Simulation summary

Mn₂O₃ (Cmcm, no. 63) | PBEsol | mean density of states in a window of roughly ±0.4 eV centred on EF 0.493 states/eV per atom | spin polarisation near the Fermi level 29.75 % | largest local magnetic moment (spin contribution) 3.091 Bohr magnetons | relative total energy (Ia3̄ phase taken as zero) 188.8 meV per atom; vs lab value: Mn2O3 (Pbca): ordered moment = 3.1 μB (for Mn, 2 K, neutron powder diffraction)
Fe₆V₇ (R3̄m, no. 166), using the Ta₇Fe₆ cell parameters | PBE (remark: doubtful) | mean density of states in a window of roughly ±0.4 eV centred on EF 1.272 states/eV per atom | spin polarisation near the Fermi level 5.66 % | largest local magnetic moment (spin contribution) 1.812 Bohr magnetons
Bi₂Te (P3̄m1, no. 164) | PBE (remark: doubtful) | mean density of states in a window of roughly ±0.4 eV centred on EF 0.531 states/eV per atom
ZrPdNi2Si4 (Pm), +4.5% biaxial strain in the (001) plane, other dimensions held | PBEsol | mean density of states in a window of roughly ±0.4 eV centred on EF 0.464 states/eV per atom | total energy per atom referenced to zero strain 54.82 meV per atom | avg. in-plane stress (+ = tension) 12.47 GPa
SnCdAu₁₀ (C2, no. 5), (001) in-plane biaxial strain of -0.75% | PBEsol | mean density of states in a window of roughly ±0.4 eV centred on EF 0.305 states/eV per atom | total energy per atom referenced to zero strain 1.016 meV per atom | avg. in-plane stress (+ = tension) -1.040 GPa
simple cubic Bi (Pm3̄m, no. 221) | PBE (remark: doubtful) | mean density of states in a window of roughly ±0.4 eV centred on EF 0.638 states/eV per atom | relative total energy (Cmce phase taken as zero) -23.96 meV per atom
VMoS₄ (P3̄m1, no. 164) | PBE | mean density of states in a window of roughly ±0.4 eV centred on EF 0.250 states/eV per atom | spin polarisation near the Fermi level -20.88 % | largest local magnetic moment (spin contribution) 0.792 Bohr magnetons
Ta₅MoHf₄Si₆ (P3, no. 143) | PBE (remark: doubtful: the average over energy may be far from the value at the Fermi level itself, and can even change the other way) | mean density of states in a window of roughly ±0.4 eV centred on EF 0.655 states/eV per atom